InSTl (Cmcm) / r2SCAN+SOC / density of electronic states g(E) within roughly 0.2 eV on either side of the Fermi level 0.155 states/eV per atom
AgCaSb (F-43m) / GGA-PBEsol (remark: doubtful: the gap is so narrow that the bands may be crossed or inverted) / calculated band gap 0.07 eV
TaV3S4Se4 (P3m1) / r2SCAN+D3(BJ) (remark: doubtful) / elastic stiffness c44 11.22 GPa / Voigt-Reuss-Hill Poisson ratio ν_VRH 0.249
AlPtY (P-62m) / PET-OMAD-S (machine-learned potential) / bulk modulus B 111 GPa
AlB6Ga2 (R-3m) / PET-MAD-S 1.6 (machine-learned potential) / bulk modulus B 162 GPa
Ir2PtTi3 (P4/mmm) / HSE (remark: without LO-TO splitting) / maximum zone-center phonon frequency (no LO-TO splitting) 313 cm-1
Bi2CaPt (P-6m2) / WC / density of electronic states g(E) within roughly 0.4 eV on either side of the Fermi level 0.564 states/eV per atom
Br5ClMgPb2 (Cm) / GGA-PBEsol / polycrystalline shear wave velocity 1.269 km/s / ΘD (elastic) 135.1 K
BeSeTe4Zn4 (Imm2) / GGA-PBEsol (remark: without LO-TO splitting) / maximum zone-center phonon frequency (no LO-TO splitting) 449 cm-1
AgCo2Hf (P4/mmm), with the lattice vectors of HfCo2Cu / r2SCAN+rVV10 / magnetic moment 0.22 Bohr magnetons per atom
LiS2Y (R-3m) / GGA-PBEsol / lattice constant a 3.862 Å / unit-cell edge length c 18.23 Å / density ρ 3.384 g/cm3 / average nearest-neighbour interatomic distance 2.694 Å [expt.: a = 3.898, c = 18.56 Å]
D022 Al3Nb, under uniaxial strain of -1% in the [100] direction / PET-OMat-S (machine-learned potential) / average volume per atom 16.0 Å^3/atom
CsHS (P21/m) / PET-OMat-S (machine-learned potential) / average volume per atom 32.4 Å^3/atom
Co3NiRh2Ti2 (Fmmm), under uniaxial strain of +2.4% in the [001] direction / HSE / average volume per atom 12.2 Å^3/atom
S3Se2TeZn6 (P31m) / PET-OMat-S (machine-learned potential) / average volume per atom 22.8 Å^3/atom
Ta2RuCN2 (Pm) / GGA-PBEsol / average volume per atom 11.2 Å^3/atom
CuMgSc (Cmcm) / LDA / density of electronic states g(E) within roughly 0.2 eV on either side of the Fermi level 0.773 states/eV per atom
BaPdInAl (R3m) / HSEsol+SOC / average volume per atom 26.5 Å^3/atom
AsPtZn (F-43m), with the lattice vectors of MgPtAs / r²SCAN / calculated band gap 0.00 eV
hexagonal graphite (C), strained +3.6% in shear between [11-20] and [0001] / r2SCAN+rVV10 (remark: doubtful: the differences between the cells may be largely numerical noise or rounding; without LO-TO splitting) / maximum zone-center phonon frequency (no LO-TO splitting) 1610 cm-1 [expt.: unstrained C (graphite, P63/mmc): highest zone-centre phonon = 1587 cm⁻¹ (single crystal, E1u mode, infrared-active)]
chalcopyrite CuGaSe2, biaxially strained by +0.5% in the (100) plane / HISS (remark: without LO-TO splitting) / maximum zone-center phonon frequency (no LO-TO splitting) 256 cm-1 [expt.: unstrained CuGaSe2 (chalcopyrite, I-42d): highest zone-centre phonon = 273 cm⁻¹ (single crystal, E mode, Raman)]
BaCuIn (P-6m2) / SG4 / average volume per atom 28.6 Å^3/atom
Mg3Zn4Se7 (R3m) / r²SCAN / average volume per atom 24.2 Å^3/atom
half-Heusler ZrIrAs (F-43m) / r²SCAN / density ρ 10.35 g/cm3 / average nearest-neighbour interatomic distance 2.653 Å / lattice constant a 6.126 Å / mean As-site bond distance (CN = 4) 2.653 Å
Mg2SeTe (R-3m), biaxially strained by -2.4% in the (0001) plane / r²SCAN / lattice constant a 3.940 Å / unit-cell edge length c 20.06 Å / density ρ 4.715 g/cm3 / average nearest-neighbour interatomic distance 2.791 Å / shortest Mg–neighbor distance in the first coordination shell 2.757 Å / maximum first-shell bond length around magnesium 2.892 Å
Ga4SSe3 (P63mc), biaxially strained by +1.2% in the (0001) plane / r2SCAN+D3(BJ) / average volume per atom 24.2 Å^3/atom
MgSe3Zn2 (P3m1) / PET-OMat-S (machine-learned potential) / formation energy per atom -0.88 eV/atom
B1 PbSe / LDA / frequency of the highest optical mode at Γ in the computed cell 95.91 cm-1
O12WY6 (R-3), biaxially strained by -1.5% in the (11-20) plane / r²SCAN / ΔE vs. the undeformed cell 5.095 meV atom⁻¹ / mean in-plane normal stress in the tension-positive convention -4.116 GPa
Zr4NiGe (I422) / vdW-DF3-opt2 / average volume per atom 18.9 Å^3/atom
VW2 (C2/m) / SevenNet-0 (machine-learned potential) / bulk modulus B 279 GPa
GeO4Pt (I41md) / HSE / formation energy per atom -1.11 eV/atom